formula  symmetry  case  method  result  expt.
orthorhombic ScNbSn4  F222, #22  -  DFT (PBEsol)  mean atomic volume 21 Å³/atom  -
orthorhombic HfTi3N4  Cmmm, #65  -  DFT (PBEsol)  mean atomic volume 10 Å³/atom  -
trigonal SnTiS2Se2  P3m1, #156  under biaxial strain of +1% in the (0001) plane  rVV10  strain-induced change in total energy 1.898 meV atom⁻¹; ⟨σ∥⟩ (tension positive) 1.280 GPa  -
Ga4Al3Sb3As4  R3m  -  DFT (PBE)  mean atomic volume 26 Å³/atom  -
trigonal BaAlSiH  P3m1, #156  -2.4% (0001) biaxial strain, out-of-plane dimension fixed  hybrid DFT (HSE06)  calculated electronic band gap 1.3 eV  -
hexagonal AgHgIn6  P-6m2, #187  -1.5% (0001) biaxial strain, out-of-plane dimension fixed  DFT (PBE)  calculated electronic band gap 0.0 eV  -
orthorhombic RbNaLi2O2  Pmn2_1, #31  uniaxially strained by -1.2% along [001]  DFT (r2SCAN)  electron effective mass 0.49 mₑ  -
In2GaAlSe6  P-6m2  -  SevenNet-0 (machine-learned potential)  isotropic shear modulus μ (Hill approximation) 6.04 GPa; Hill Young's modulus EH 17.48 GPa; single-crystal elastic constant C11 63.15 GPa; single-crystal elastic constant C12 62.54 GPa; single-crystal elastic constant C13 39.87 GPa; single-crystal elastic constant C33 77.45 GPa  -
CuInC2O6  R-3  at 1.5 GPa  PBE+U  mean atomic volume 11 Å³/atom  -
trigonal In2NAs  P3m1, #156  -  DFT (PBE)  a-axis length 3.929 Å; c-axis lattice parameter 6.663 Å; density 5.939 g/cc; mean nearest-neighbour (NN) spacing 2.322 Å  -
monoclinic Th2Sb2SeS  P2_1/m, #11  at 3 GPa  r2SCAN+rVV10  near-Fermi-level density of states (DOS, window half-width ≈ 0.4 eV) 0.500 states/eV per atom  -
orthorhombic ZrHf3N4  Cmmm, #65  -  PET-OMat-S (machine-learned potential)  isotropic shear modulus μ (Hill approximation) 135.0 GPa; Hill Young's modulus EH 343.2 GPa; νH 0.271; polycrystalline longitudinal elastic wave velocity vl 5.977 km s⁻¹; transverse sound velocity vt of the polycrystalline aggregate 3.349 km s⁻¹; ΘD (elastic) 487.8 K  -
rhombohedral Zn2SnSiO6  R3, #146  -  DFT (PBE)  density 5.846 g/cc; mean nearest-neighbour (NN) spacing 1.890 Å; a-axis length 5.132 Å; c-axis lattice parameter 13.96 Å; mean distance d_avg of the 6 nearest atoms from the Sn site 2.083 Å  -
Pd2Ni2SiGe3  Pm  -1.5% uniaxial strain along [100]  MACE-MPA-0 (machine-learned potential)  strain-induced change in total energy 0.967 meV atom⁻¹; uniaxial normal stress (compression negative) -1.426 GPa  -
L12 CoPd3  -  at 4 GPa  WC  near-Fermi-level density of states (DOS, window half-width ≈ 0.2 eV) 1.506 states/eV per atom; mean Fermi speed 2.619 10⁵ m/s; electron spin polarization in an energy window around EF -62.80 %; highest spin magnetic moment among all atomic sites 2.008 μB  CoPd3 (alloy, Fm-3m) at ambient pressure: ordered moment 2 μB (for Co, neutron diffuse scattering)
Sc3InN4  Pm-3m  -  WC  mean atomic volume 12 Å³/atom  -